DFT results

## Ga1 In3 S2 Se2 [R3m], at 1.5 GPa
r2SCAN+D3(BJ) results
volume: 25.5 Å³/atom

## Ga2 In1 P3 [I-4m2], +3% biaxial strain in the (001) plane, other dimensions held
DFT-PBEsol results
calculated smallest direct gap: 0.791 eV

## Al2 B1 Ga3 P6 [Pmm2]
DFT-r2SCAN results
mean electron effective mass: 0.37 m_e

## CsBiS2 [R3m]
MACE-MPA-0 (machine-learned potential) results
formation energy: -0.77 eV/atom

## Al1 B4 N5 [Imm2], at 3 GPa
DFT-r2SCAN results
volume: 6.7 Å³/atom

## beta-BaZrP₂O₈
DFT-r2SCAN results
formation energy: -3.13 eV/atom

## Br1 Ca4 I1 N2 [R-3m]
TM results
mean electron effective mass: 0.55 m_e

## zinc telluride (ZnTe) [P6₃/mmc]
WC results
density of states within about 0.4 eV of the Fermi level: 0.372 states/eV per atom

## L10 VIr [P4/mmm], +0.5% biaxial strain in the (100) plane
DFT-PBEsol results
lowest optical phonon at the zone centre (negative if imaginary): 176.5 cm⁻¹

## Al1 Ni2 W1 [P6₃/mmc]
DFT (LDA) results
remark: doubtful: it includes the strain energy of another functional's geometry
formation energy: -0.21 eV/atom

## Co1 Ga1 Ge1 Ru1 [F-43m]
DFT-HSE06 results
calculated band gap: 0.00 eV

## Bi1 Rb3 Se4 [I-43m]
DFT-PBEsol results
remark: doubtful
mean electronic relative permittivity: 6.234
long-wavelength refractive index (mean over directions): 2.497

## Nb4CN3 [Amm2]
SevenNet-l3i5 (machine-learned potential) results
lowest optical phonon at the zone centre (negative if imaginary): 166.3 cm⁻¹

## Be1 K2 P2 Rb2 [R-3m]
DFT-HSE06 results
density: 2.205 g/cm³
mean distance to the nearest neighbour: 2.809 Å
lattice constant a: 5.653 Å
lattice constant c: 26.13 Å
mean distance from P to its nearest neighbour: 1.986 Å

## Mg1 O6 Zn5 [P-3m1], at 3 GPa
DFT-PBEsol results
volume: 9.5 Å³/atom

## Al1 Ba4 In1 La2 O2 [I4/mmm]
DFT-HSE06 results
volume: 30.3 Å³/atom

## Cd1 Se3 Te1 Zn3 [Cm], -1.5% uniaxial strain along [001]
MN12-SX results
calculated smallest direct gap: 1.296 eV

## Br4 K2 Na1 Rb1 [P2/m], -1.5% biaxial strain in the (001) plane
DFT-r2SCAN results
volume: 34.7 Å³/atom

## Cu1 Hf2 Rh1 [P4/mmm]
DFT-PBEsol results
calculated band gap: 0.00 eV

## MgCdGe2Bi4 [I-4]
DFT (LDA) results
density of states within about 0.4 eV of the Fermi level: 0.131 states/eV per atom

## As3 Ga4 In2 Sb3 [P3m1]
r2SCAN+SOC results
calculated band gap: 0.00 eV

## Bi2 Ge1 Se4 [R-3m], at 1 GPa
DFT-HSE06 results
calculated smallest direct gap: 0.756 eV

## hexagonal close-packed ruthenium, -1.5% uniaxial strain along [11-20]
DFT-HSE06 results
remark: doubtful
energy relative to the unstrained cell: 5.947 meV/atom

## silver aluminum sulfide (AgAlS₂) [P-4m2]
SevenNet-l3i5 (machine-learned potential) results
volume: 21.7 Å³/atom
lab value: AgAlS2 (P3m1): volume = 18.14 Å³/atom (diffraction)

## Pb5 S2 Se2 Te1 [R3m], +2% uniaxial strain along [0001], other dimensions held
DFT-HSE06 results
mean distance to the nearest neighbour: 3.010 Å
shortest distance from Te to its first shell of neighbours: 3.156 Å
longest distance from Te to its first shell of neighbours: 3.323 Å

## La1 Si1 Zn1 [I4₁md]
N12 results
volume: 21.3 Å³/atom

## WIr3O8 [R-3]
DFT-PBEsol results
bulk modulus: 324 GPa

## silver phosphate (Ag₃PO₄) [P-3m1], +0.5% uniaxial strain along [11-20]
DFT-PBEsol results
remark: without LO-TO splitting
highest zone-center phonon frequency: 974 cm-1

## CaLaCuGa [F-43m]
DFT (LDA) results
volume: 22.6 Å³/atom

## Al3 Hg3 O2 S1 Sb3 [Cm]
DFT-PBEsol results
volume: 26.6 Å³/atom

## WRu3AlGa [I4/mmm]
DFT-HSE06 results
volume: 13.8 Å³/atom

## HfCo3B [Pm-3m]
DFT (LDA) results
bulk modulus: 256 GPa